Computed values

PET-OMat-S (machine-learned potential) run on Fe2Cu2AsSb (space group P4mm) finished: B_0 = 93 GPa
DFT (PBE) run on WGeSi (space group I4mm), biaxially strained by -1% in the (001) plane finished: density of states within about 0.2 eV of the Fermi energy = 0.167 states/eV per atom, ⟨v_F⟩ = 5.080 10⁵ m/s
Buckingham (force field) run on anatase TiO2 (space group I41/amd), -2% biaxial strain in the (110) plane (remark: without LO-TO splitting) finished: highest phonon wavenumber at q = 0 (without LO–TO splitting) = 846 cm^-1; vs lab value: unstrained TiO2 (anatase, I41/amd): highest zone-centre phonon 639 cm⁻¹ (powder, Raman)
r2SCAN meta-GGA run on CoIr2Ru2 (space group R3m) (remark: doubtful: it includes the strain energy of another functional's geometry) finished: formation enthalpy = 0.07 eV/atom
r2SCAN meta-GGA run on fcc Ga finished: V/N = 17.8 Å3/atom; vs lab value: Ga (Cmcm): volume 18.63 Å³/atom (220 K, diffraction)
PET-OMat-S+D3(BJ) (machine-learned potential) run on LuVS4 (space group I41/amd) finished: formation enthalpy = -1.25 eV/atom
r2SCAN meta-GGA run on Ni2MnLi6O6 (space group C2/c) finished: maximum local spin moment = 4.470 μ_B
PBEsol+D3 run on CdHgPCl (space group Pmm2), +2.4% biaxial strain in the (010) plane, other dimensions held finished: electron effective mass = 0.18 mₑ
DFT (PBE) run on MnGe (space group P2_13), biaxially strained by +1.5% in the (001) plane finished: density of states within about 0.2 eV of the Fermi energy = 0.386 states/eV per atom, degree of spin polarisation around E_F = -40.28 %, maximum local spin moment = 2.353 μ_B; vs lab value: unstrained MnGe (B20, P213): ordered moment 1.81 μB (for Mn, neutron powder diffraction)
r2SCAN+rVV10 run on Cd2SSe (space group P4/mmm) finished: mass density = 6.538 g cm⁻³, mean nearest-neighbor separation = 2.770 Å, unit-cell parameter a = 3.924 Å, lattice parameter c = 5.541 Å, average distance from the Cd site to its 3 nearest neighbors = 2.772 Å
r2SCAN meta-GGA run on HgMnBa2S4 (space group P4/mmm), +4.5% shear deformation between [100] and [001] finished: density of states within about 0.2 eV of the Fermi energy = 0.211 states/eV per atom, degree of spin polarisation around E_F = -70.51 %, maximum local spin moment = 3.939 μ_B
PET-OMAD-S (machine-learned potential) run on L12 SnMg3 finished: polycrystalline longitudinal elastic wave velocity v_l = 4.846 km/s, polycrystalline shear wave velocity = 2.675 km/s, Debye temperature from elastic constants = 317.8 K
PET-OMAD-S (machine-learned potential) run on W2C (space group P-31m) finished: Debye temperature from elastic constants = 405.2 K; vs lab value: W2C (phase not stated): Debye temperature 330 K
r2SCAN+rVV10 run on Sn2SiC (space group R3m), at 2 GPa finished: unit-cell parameter a = 3.594 Å, lattice parameter c = 20.74 Å, mass density = 5.959 g cm⁻³, mean nearest-neighbor separation = 2.131 Å, minimum distance from Si to its nearest neighbors = 1.810 Å, d_max from Si to its first coordination shell = 1.810 Å
DFT (PBE) run on Ti10CrSb5 (space group I422) finished: V/N = 18.2 Å3/atom
r2SCAN meta-GGA run on AlInNAs (space group P3m1) finished: formation enthalpy = -0.28 eV/atom
DFT (PBEsol) run on PbSi3C4 (space group P3m1) finished: lowest zone-center optical phonon frequency (negative if imaginary) = 86.25 cm^-1
PET-MAD-S 1.6 (machine-learned potential) run on Sb4Se3Te3, nanosheet, +1.5% equibiaxial in-plane strain finished: strain energy = 2.980 meV atom⁻¹, mean in-plane stress (σ_xx + σ_yy)/2 (negative in compression) = 1.041 N/m
BLYP run on AuAlSeTe (space group R3m) finished: formation enthalpy = -0.41 eV/atom
revPBE run on LiPd3 (space group Pm-3m) finished: lowest zone-center optical phonon frequency (negative if imaginary) = 128.9 cm^-1
DFT (PBE) run on hexagonal GaN, under uniaxial strain of +0.5% in the [11-20] direction finished: V/N = 11.8 Å3/atom; vs lab value: unstrained GaN (P63mc): volume 11.52 Å³/atom (diffraction)
r2SCAN meta-GGA run on Ga2AlN3 (space group Immm), +1% uniaxial strain along [001] finished: d_max from N to its first coordination shell = 2.136 Å, mean transverse strain ε_trans = -0.194 %
r2SCAN meta-GGA run on Cu2Mg3P2S (space group P4/mmm) finished: mass density = 3.847 g cm⁻³, mean nearest-neighbor separation = 2.514 Å, unit-cell parameter a = 3.745 Å, lattice parameter c = 9.051 Å, average distance from the Cu site to its 12 nearest neighbors = 2.652 Å
DFT (PBE) run on NbTaN2 (space group P-6m2) finished: formation enthalpy = -1.36 eV/atom
SCAN run on NaHZr2O5 (space group Cm) finished: reciprocal of the direction-averaged inverse hole effective mass = 1.744 mₑ
r2SCAN meta-GGA run on Ta3VO10 (space group Pm), at 20 GPa finished: V/N = 12.3 Å3/atom
DFT (PBEsol) run on NbWSi4 (space group P21/m) finished: density of states within about 0.4 eV of the Fermi energy = 0.257 states/eV per atom
DFT-LDA run on Nb2Se3Te, nanosheet, +2% equibiaxial in-plane strain (remark: doubtful) finished: workfunction = 5.72 eV
LDA (VWN) run on SnMoSe4 (space group P-6m2), +0.75% biaxial strain in the (0001) plane finished: density of states within about 0.2 eV of the Fermi energy = 0.323 states/eV per atom
PET-OMat-S (machine-learned potential) run on GaInN2 (space group Cm), under uniaxial strain of +1.5% in the [010] direction finished: strain energy = 1.930 meV atom⁻¹, stress along the uniaxial loading direction (positive for tension) = 2.931 GPa
DFT (PBE) run on W5MoN6 (space group P-6m2), +1.5% biaxial strain in the (0001) plane finished: unit-cell parameter a = 2.913 Å, lattice parameter c = 17.24 Å, mass density = 14.40 g cm⁻³, mean nearest-neighbor separation = 2.199 Å, minimum distance from Mo to its nearest neighbors = 2.251 Å, d_max from Mo to its first coordination shell = 2.251 Å
AM05 run on rock-salt AgF finished: ⟨v_F⟩ = 2.088 10⁵ m/s